Computed values

trigonal Cd2MgS3 [P3m1]
functional: mBJ
computed widest gap near the Fermi level: 3.043 eV
computed gap between filled and empty levels: 3.043 eV

monoclinic YSc2InN4 [P2/m], neutral In_Sc (site 1 of 2), 32-atom supercell
functional: r2SCAN
computed widest gap near the Fermi level: 1.321 eV
computed gap between filled and empty levels: 1.321 eV

cubic AlN [F-43m], Si_N, 1 out of 16
functional: PBEsol
computed widest gap near the Fermi level: 1.439 eV
computed gap between filled and empty levels: 0.000 eV
observed: undoped AlN (zinc blende, F-43m): band gap 5.34 eV (indirect)

monoclinic ordered Ga0.5Al0.5As0.75Sb0.25 [C2]
functional: HSE06@PBE
computed widest gap near the Fermi level: 1.484 eV
computed gap between filled and empty levels: 1.484 eV

trigonal ordered Mo0.5W0.5Se2 [P-3m1]
functional: PBE
computed widest gap near the Fermi level: 0.777 eV
computed gap between filled and empty levels: 0.777 eV
observed: Mo0.5W0.5Se2 (monolayer, P63/mmc): optical gap 1.65 eV (monolayer, 12 K, photoluminescence)

orthorhombic ordered Ge1.5Si1.5N4 [Imm2], neutral V_Si (4-fold site), 28-atom supercell
functional: PBEsol
computed widest gap near the Fermi level: 1.623 eV
computed gap between filled and empty levels: 0.000 eV

rhombohedral MgNiO2 [R-3m]
functional: PBE0
computed widest gap near the Fermi level: 5.566 eV
computed gap between filled and empty levels: 5.566 eV
largest spin moment on one atom: 1.698 μB

Pb4S2SeTe [R3m], under -2% of biaxial strain in the (0001) plane
functional: B3LYP
computed widest gap near the Fermi level: 1.147 eV
computed gap between filled and empty levels: 1.147 eV